Compound, Symmetry, System, Functional, Remark, Calculated bandgap [eV], measured
V, Im-3m, "(0001) surface, 10.6 Å film", r2SCAN, -, 0.00, "bulk V (Im-3m): band gap 0 eV (a metal, no gap)"
dimagnesium silicide(001) surface, "Pnma, no. 62", 4.0 Å film, r2SCAN+D4, doubtful: the gap is so narrow that the bands may be crossed or inverted, 0.06, bulk Mg2Si (Fm-3m): band gap 0.77 eV (extrapolated to 0 K)
HfTaSe₂Te₂, "P2/m, no. 10", "two-dimensional (2D) nanosheet, 3 layers", HSEsol, -, 0.00, -
ordered Hf₀.₇₅Ti₀.₂₅Se₂, "R3̄m, no. 166", "two-dimensional (2D) nanosheet, 2 layers", HSE06+D3, -, 0.80, -